At the PBE level, Sn$_{5}$Si$_{7}$ (space group P3m1, No. 156) shows a volume per atom of 26.5 A^3/atom.
According to PBEsol, zinc blende gallium arsenide (space group F$\bar{4}$3m, No. 216) (-3% biaxial strain in the (001) plane) has a volume per atom of 22.4 A^3/atom. As measured, unstrained GaAs (F-43m) has a volume of 22.59 Å³/atom (diffraction).
According to GFN1-xTB (tight binding), ordered In$_{0.25}$Ga$_{0.5}$Al$_{0.25}$P (space group R3m, No. 160) has a volume per atom of 22.9 A^3/atom.
According to SCAN, PbTiS3 (space group Pm-3m) has a volume per atom of 21.3 A^3/atom.
According to PET-OMat-S (machine-learned potential), FeNi$_{2}$Zn (space group Pmmm, No. 47) has a volume per atom of 11.7 A^3/atom.
According to PET-OMAD-S+D3(BJ) (machine-learned potential), In$_{4}$Ga$_{3}$As$_{7}$ (space group R3m, No. 160) (R3m order with 14% unlike pairs) has a volume per atom of 25.1 A^3/atom.
According to PET-OMAD-S (machine-learned potential), GePbCSn (space group P$\bar{4}$m2, No. 115) has a volume per atom of 22.9 A^3/atom.
At the PBEsol level, ordered MgS$_{0.5}$Se$_{0.25}$Te$_{0.25}$ (space group R3m, No. 160) shows a volume per atom of 26.5 A^3/atom.
At the SevenNet-0 (machine-learned potential) level, Mo$_{2}$Co (space group Fm$\bar{3}$m, No. 225) (at 4.5 GPa) shows a volume per atom of 15.3 A^3/atom.
According to SevenNet-0 (machine-learned potential), KCrS2 (space group R-3m) (-3.6% biaxial strain in the (0001) plane) has a volume per atom of 19.7 A^3/atom. When unstrained KCrS2 (R-3m) is measured, the volume is 19.99 Å³/atom (diffraction).
According to r²SCAN, ordered Ga$_{0.75}$Al$_{0.25}$P$_{0.875}$As$_{0.125}$ (space group P3m1, No. 156) has a volume per atom of 20.6 A^3/atom.
At the SevenNet-0 (machine-learned potential) level, Pb$_{4}$C$_{3}$Ge (space group P$\bar{4}$m2, No. 115) (-2% biaxial strain in the (001) plane) (remark: doubtful: it relaxed to a cell whose proportions differ from the given one's by over 8%) shows a volume per atom of 22.2 A^3/atom.
At the MACE-MPA-0 (machine-learned potential) level, Zr$_{5}$CN$_{4}$ (space group C2/m, No. 12) (+1% biaxial strain in the (001) plane) shows a volume per atom of 12.5 A^3/atom.
According to PET-OMAD-S+D3(BJ) (machine-learned potential), ordered GaSe$_{0.75}$S$_{0.25}$ (space group P3m1, No. 156) has a volume per atom of 22.2 A^3/atom.
According to PBE, W$_{3}$GeSi$_{5}$ (space group Imm2, No. 44) (+1.6% biaxial strain in the (001) plane) has a volume per atom of 14.3 A^3/atom.
According to PW91, TiSi$_{2}$O$_{6}$ (space group C222, No. 21) has a volume per atom of 16.0 A^3/atom.